With r2SCAN+rVV10, we obtain for AlCoMn2 (F-43m, cubic) (biaxial ε∥ = +1.5%, (110) plane) (remark: doubtful: the run may have ended in a false, metastable or unconverged electronic or spin state) a net spin moment of 2.00 μB/atom. When AlCoMn2 (F-43m) is measured, the net moment is 0.482 μB/atom (on a polycrystal).

With PET-MAD-S 1.6 (machine-learned potential), we obtain for As4Ba2In2Sr (C2/m, monoclinic) a bulk modulus B of 38 GPa.

With SG4, we obtain for Al3Bi2GaP2 (R3m, rhombohedral) (+1.5% biaxial strain in (0001), no Poisson relaxation) an energy relative to the unstrained structure of 4.092 meV/atom and a direction-averaged in-plane stress σip (positive for tension) of 1.710 GPa.

Calculations on HfRh2Fe (P4/mmm) with PBEsol+SOC (remark: not the ground state) yield a net spin moment of 0.90 μB/atom.

With r2SCAN+SOC, we obtain for In2NbTi3 (P4/mmm, tetragonal) (external pressure of 10 GPa) a D(E) averaged from about 0.2 eV below to about 0.2 eV above EF of 0.613 states/eV per atom.

With DFT-LDA, we obtain for PdSiZr (F-43m, cubic) a formation energy from the elements of -0.84 eV/atom.

Calculations on HfPd5 (P2/m, monoclinic) with LDA (VWN) yield a D(E) averaged from about 0.4 eV below to about 0.4 eV above EF of 0.560 states/eV per atom.

Calculations on Mg2PbSeTe3Zn (Amm2, orthorhombic) with r²SCAN yield an average volume per atom of 27.1 Å^3/atom.

With optB88-vdW, we obtain for AsLaRu2Si (I4mm, tetragonal) (biaxial ε∥ = +0.5%, (001) plane) an average volume per atom of 18.7 Å^3/atom.

With HSE, we obtain for Al6InP7 (Imm2, orthorhombic) (using the InGa6P7 cell parameters) a calculated minimum direct band gap of 2.019 eV.

Calculations on LiPbRuTa (F-43m, cubic) with PET-MAD-S 1.6+D3(BJ) (machine-learned potential) yield a lowest zone-centre optic mode frequency (negative when imaginary) of 139.2 cm-1, an isotropic average of the lattice thermal conductivity tensor at 300 K of 7.680 W/(m·K) and an average κL at 300 K (isotopically pure) of 7.716 W/(m·K).

Calculations on As3Mg2PSi2 (C2, monoclinic) with DFT-LDA (remark: doubtful: it includes the strain energy of another functional's geometry) yield an energy of mixing ΔE_mix (reference states: MgSiP2 and MgSiAs2, both in space group I-42d) of 1.939 meV/atom.

Calculations on Sb4S4I3Cl (Cm) with r2SCAN+D3(BJ) yield a formation energy from the elements of -0.48 eV/atom.

Calculations on Cd7S4Se3 (R3m, rhombohedral) with r²SCAN (remark: without LO-TO splitting) yield a highest optical phonon frequency at Γ of 291 cm-1.

Calculations on Mg2HfTiO6 (R3) with DD-r2SCANH yield a calculated electronic band gap of 6.68 eV.

Calculations on Au2Ti (I4/mmm, tetragonal) ([100] axis strained uniaxially by +2.4%) with PBEsol+DMFT yield a largest long-lived d-shell local moment in the paramagnetic state of 0.406 μ_B, an instantaneous d-shell moment (maximum over sites) of 1.685 μ_B and a quasiparticle mass renormalisation of 1.482.

With HSE12, we obtain for Mo2Co3Ni (P-6m2) a calculated electronic band gap of 0.00 eV.

Calculations on β-O2Pt ([001] axis strained uniaxially by -3%) with SG4 yield an energy relative to the unstrained structure of 10.77 meV/atom and a uniaxial stress (tension positive) of -10.35 GPa.

Calculations on Ti4S3O3 (C2) with BLYP (remark: doubtful: it includes the strain energy of another functional's geometry) yield a formation energy from the elements of -2.06 eV/atom.

Calculations on AuNaORb2 (P4/mmm, tetragonal) with SevenNet-l3i5+D3(BJ) (machine-learned potential) yield a lowest zone-centre optic mode frequency (negative when imaginary) of 32.49 cm-1.

With GGA-PBEsol, we obtain for Ag2LaMgZn2 (P-3m1, trigonal) a lowest zone-centre optic mode frequency (negative when imaginary) of 56.87 cm-1.

With AM05, we obtain for hexagonal GeMn3 (P6_3/mmc, hexagonal) a net spin moment of 2.22 μB/atom. Experiment gives GeMn3 (D0_22, I4/mmm) a saturation moment per atom of 0.23 μB (298 K, composition Mn3.4Ge).

Calculations on CdF6Pt (R-3, rhombohedral) with PET-OMat-S+D3(BJ) (machine-learned potential) yield an average volume per atom of 14.1 Å^3/atom. As measured, it has a volume of 13.82 Å³/atom (diffraction).

Calculations on RuTi2V2 (R-3m, rhombohedral) with r²SCAN yield an average volume per atom of 14.4 Å^3/atom.

Calculations on CdBe4S2Se3 (Imm2) (-3% uniaxial strain along [010]) with HSE yield a calculated electronic band gap of 2.87 eV.

Calculations on wurtzite AlP (P6_3mc, hexagonal) (external pressure of 3 GPa) with PBEsol+D3(BJ) yield a calculated minimum direct band gap of 2.461 eV. In experiments on AlP (F-43m) at ambient pressure, the smallest direct gap is 3.55 eV (300 K).

Calculations on YRhPb (P4/nmm) with HSE03 yield a calculated electronic band gap of 0.00 eV.

With PET-OMat-S (machine-learned potential), we obtain for Au2GeS2Se2Sr (C2, monoclinic) an average volume per atom of 27.2 Å^3/atom.

With HLE16, we obtain for In3O6Sc (R3, rhombohedral) (remark: doubtful) a hole effective mass (harmonic mean over directions) of 2.574 m_e.

With MACE-MPA-0 (machine-learned potential), we obtain for K2NiF4-type Ca2O4Si (+4.5% [001]/[100] shear strain) (remark: without LO-TO splitting) a highest optical phonon frequency at Γ of 689 cm-1.

With r²SCAN, we obtain for KLaSe2 (P6_3/mmc, hexagonal) an average volume per atom of 32.6 Å^3/atom.

With HSE06+D3, we obtain for F4Ge (I-43m, cubic) (external pressure of 4 GPa) (remark: doubtful: two programs disagree under rVV10) a lowest zone-centre optic mode frequency (negative when imaginary) of 169.3 cm-1.